First-principles data

Formula  Space group  System  Functional  Remark  Result  observed
rhombohedral InGa<sub>4</sub>P<sub>4</sub>Sb  R3m  -  PET-OMAD-S (machine-learned potential)  -  bulk modulus K 67 GPa  -
rhombohedral Fe<sub>2</sub>ZnSn<sub>4</sub> intermetallic  R-3m  -  AM05  not the ground state; doubtful: it includes the strain energy of another functional's geometry  enthalpy of formation 0.1 eV per atom  -
monoclinic lead strontium calcium sulfide (Pb<sub>2</sub>SrCaS<sub>4</sub>)  P2/m  -  LDA  -  theoretical minimum direct energy gap 1.516 eV  -
hexagonal iron cobalt silicide (FeCoSi)  P6<sub>3</sub>/mmc  -  r2SCAN  -  magnetic moment 1.1 μ_B/atom  -
CsCl-type VRu  -  ε_[111] = +1.2%, uniaxial  r2SCAN  -  near-Fermi-level density of states (DOS, window half-width ≈ 0.2 eV) 1.571 states/eV per atom; average Fermi velocity 3.158 10⁵ m/s; E<sub>strain</sub> 1.604 meV per atom; uniaxial stress (+ tensile, − compressive) 3.200 GPa  -
tetragonal potassium sodium manganese hydride (KNaMnH<sub>6</sub>)  I-4m2  -  PBEsol  -  maximum site-projected spin moment 2.973 μB  -
orthorhombic inverse perovskite Sr<sub>3</sub>SiO  -  -  LAK  -  theoretical VBM–CBM gap 0.7 eV  band gap = 0.84 eV (powder, diffuse reflectance)
SSb4SeTe4  Pm  -  r2SCAN+D3(BJ)  -  hole conductivity effective mass (directional harmonic mean) 0.202 m0  -